Simulation summary

With HSE06 hybrid DFT, we obtain for AuMnO2 (space group R-3m) a computed band gap E_g of 0.00 eV.
With HSE06+D3(BJ), we obtain for C6F8O4 (space group P-1) (at 4.5 GPa) a computed band gap E_g of 4.37 eV.
Calculations on Ca1 Ge1 S2 (space group Fd3̄m) with DD-PBE0 yield a computed band gap E_g of 2.66 eV.
Calculations on Ge2 Rh2 U1 (space group I4/mmm) (+1.6% uniaxial strain along [100]) with HSE12s yield an electronic density of states near the Fermi level (within about 0.4 eV) of 0.359 states/eV per atom and a maximum site-projected spin moment of 2.111 Bohr magnetons.
Calculations on Hf1 O6 Ta1 Zr1 (space group I4mm) with MACE-MPA-0 (machine-learned potential) yield a second-order elastic constant C44 of 40.68 GPa, a VRH Poisson's ratio of 0.351, an isotropic aggregate V_P of 6.427 km/s, a S-wave velocity of the polycrystalline material of 3.082 km/s and a Debye temperature derived from elastic moduli of 465.3 K.
With OFR2, we obtain for Cr1 Pb1 Pt6 (space group P4/mmm) a net magnetic moment μ of 0.37 μB per atom.
With RS-DDH, we obtain for C₁₆H₁₀ZnN₄O₂ (space group P1̄) (-2.4% uniaxial strain along [100]) a computed band gap E_g of 4.54 eV.
With r2SCAN meta-GGA, we obtain for AgZnIn2 (space group R-3m) (+2.4% biaxial strain in the (0001) plane, other dimensions held) (remark: doubtful) an average Fermi velocity of 9.644 10⁵ m/s.
Calculations on Al2 C1 S1 (space group R3̄m) with PET-MAD-S 1.6 (machine-learned potential) yield a mean atomic volume of 11.9 Å^3/atom.
With DFT-LDA, we obtain for B2 Co1 Fe1 (space group Amm2) (+1% biaxial strain in the (100) plane) a computed band gap E_g of 0.00 eV.
Calculations on Au1 Ba1 Ga1 Pd1 (space group R3m) with SevenNet-0 (machine-learned potential) yield a mean atomic volume of 25.3 Å^3/atom.
With r2SCAN meta-GGA, we obtain for Li2SrGeS3Se (space group Cm) a computed smallest direct gap of 2.300 eV.
Calculations on Ag3 Cu3 Ti2 (space group Pmm2) (-1.2% biaxial strain in the (001) plane) with MACE-MPA-0 (machine-learned potential) yield a mean atomic volume of 15.1 Å^3/atom.
With DFT-LDA, we obtain for KSrSb (space group P63/mmc) a wavenumber of the lowest-lying optical phonon at the Brillouin zone centre (negative if imaginary) of 72.90 cm-1.
Calculations on Al1 Hf2 Nb1 O8 (space group I4̄m2) (-1.6% biaxial strain in the (001) plane) with r2SCAN meta-GGA yield a mean atomic volume of 11.7 Å^3/atom.
Calculations on Mo1 Se8 Ti2 Zr1 (space group C2/m) (+3% biaxial strain in the (100) plane) with r2SCAN meta-GGA yield a computed band gap E_g of 0.00 eV.
With DFT (PBEsol), we obtain for Y2Ir6B (space group Fm-3m) (-2% biaxial strain in the (001) plane) an electronic density of states near the Fermi level (within about 0.2 eV) of 0.446 states/eV per atom, an elastic strain energy of 16.80 meV atom⁻¹ and an avg. in-plane stress (+ = tension) of -9.354 GPa.
Calculations on Li1 Na1 S4 Sc2 (space group P3m1) (at 4 GPa) with evGW0@r2SCAN yield a computed band gap E_g of 3.26 eV.
With OFR2, we obtain for Mo1 Pt4 Si6 W1 (space group Pm) (-3% biaxial strain in the (001) plane) an electronic density of states near the Fermi level (within about 0.4 eV) of 0.221 states/eV per atom.
With HSE06 hybrid DFT, we obtain for Fe1 Sn5 (space group I4/mcm) a computed band gap E_g of 0.00 eV.
Calculations on C1 O2 Sn6 (space group P3̄1m) with r2SCAN+rVV10 yield an electronic density of states near the Fermi level (within about 0.2 eV) of 0.335 states/eV per atom.
Calculations on Sr3NiO4 (space group Pm-3m) (on the lattice of Sr3PbO4) with r2SCAN+rVV10 yield a net magnetic moment μ of 0.25 μB per atom.
Calculations on Au2 P1 Rb1 Se4 (space group I222) (+0.75% biaxial strain in the (001) plane) with DFT (PBEsol) yield a mean atomic volume of 28.2 Å^3/atom.
Calculations on Ni1 Sc3 Zn2 (space group P4/mmm) with PBEsol+DMFT yield a largest long-lived d-shell local moment in the paramagnetic state of 0.062 Bohr magnetons, a max. instantaneous d moment of 1.019 Bohr magnetons and a ratio of the quasiparticle effective mass to the band mass of 1.042.
With WC, we obtain for Ag1 Ir2 Rh3 (space group P3m1) a computed band gap E_g of 0.00 eV.
With PET-MAD-S 1.6 (machine-learned potential), we obtain for hexagonal Li3Sb (space group P63/mmc) a mean atomic volume of 19.6 Å^3/atom. Experiment gives it a volume of 19.88 Å³/atom (diffraction).
With r2SCAN+D3(BJ)-ATM+SOC, we obtain for C4 N5 Se3 (space group P1̄) an electronic density of states near the Fermi level (within about 0.4 eV) of 0.186 states/eV per atom.
With DFT (PBEsol), we obtain for Al2 N2 Nb1 W3 (space group P3m1) (on the lattice of Ti3NbAl2N2) an electronic density of states near the Fermi level (within about 0.2 eV) of 0.777 states/eV per atom.
Calculations on Ge1 Sb1 Te3 (space group R3m) with r2SCAN+rVV10 yield a lattice parameter a of 4.097 angstrom, a unit cell dimension c of 31.29 angstrom, a ρ of 6.322 g/cm3, an average nearest-neighbor distance of 2.927 angstrom, a d_min(Ge–first shell) of 2.797 angstrom and a maximum first-shell bond length around germanium of 3.121 angstrom.
With r2SCAN meta-GGA, we obtain for Bi2 Fe1 Ir1 O8 (space group Cmmm) a computed band gap E_g of 0.00 eV.
Calculations on C3 Mn1 N3 Rb1 (space group Fm3̄m) with DFT-LDA yield an electronic density of states near the Fermi level (within about 0.4 eV) of 0.245 states/eV per atom, a spin polarisation in the vicinity of the Fermi level of -80.72 % and a maximum site-projected spin moment of 1.379 Bohr magnetons.
Calculations on Co1 Nb4 Zr1 (space group P4/mmm) with TM (remark: doubtful: it includes the strain energy of another functional's geometry) yield a formation enthalpy of 0.08 eV atom⁻¹.